Calculated properties

r2SCAN+D4 gives Ce3Al in P6_3/mmc, #194 a lattice parameter a of 6.733 Å and a unit cell dimension c of 5.304 Å. In experiments on it, a = 7.04, c = 5.45 Å (hexagonal).
optB88-vdW predicts that Na5Al3F14 in P4/mnc, #128 has a lattice parameter a of 7.011 Å and a unit cell dimension c of 10.439 Å. As measured, Na5Al3F14 (P4/mnc) has a = 7.019, c = 10.41 Å (chiolite).
DFT (r2SCAN) gives NdIr2 in Fd-3m an E_form of -0.78 eV per atom. In experiments on NdIr2 (Fd-3m), the formation enthalpy is -203 kJ/mol (give or take 0.016, by direct synthesis calorimetry).
r2SCANh predicts that Ba2TbNbO6 in I4/m, #87 has a mean atomic volume of 15.1 Å³ per atom. In experiments on Ba2TbNbO6 (I4/m), the volume is 15.19 Å³/atom (diffraction).
hybrid DFT (HSE06) predicts that alpha-tin selenide in Pnma, #62 has an ε_s of 27.4. Measurements on it find a static permittivity of 45 (orthorhombic, distorted NaCl).
r2SCANh gives KSb in P2_1/c, #14 an E_form of -0.59 eV per atom. Experimentally, KSb (P21/c) has a formation enthalpy of -82.42 kJ/mol (298.15 K, National Bureau of Standards selected value).
optB88-vdW predicts that LuMnO3 in P63cm has a spin moment per Mn atom of 3.04 μB. When it is measured, the ordered moment is 3.3 μB (for Mn, 10 K, neutron powder diffraction).
DFT (LDA) gives tetragonal zinc phosphide a mean atomic volume of 17.3 Å³ per atom. When Zn3P2 (P42/nmc) is measured, the volume is 18.59 Å³/atom (diffraction).
PBE+D3 predicts that β-MgMoO4 in C2/m (remark: D3 may have made this false) has an E_form of -2.34 eV per atom. When it is measured, the formation enthalpy is -329.9 kcal/mol (298 K).
optB86b-vdW predicts that MgIn2S4 in Imma has an isotropic shear modulus of 25.6 GPa, a Young's modulus of a randomly oriented polycrystal of 68.3 GPa and a ν_iso of 0.336.
RPBE predicts that barium iridate in Pm-3m, #221 has a mean atomic volume of 13.8 Å³ per atom. Measurements on it find a volume of 13.79 Å³/atom (diffraction).
optB86b-vdW predicts that grossular garnet Ca3Al2Si3O12 has an E_form of -3.23 eV per atom. When it is measured, the formation enthalpy is -6643.1 kJ/mol (garnet (grossular), 298.15 K).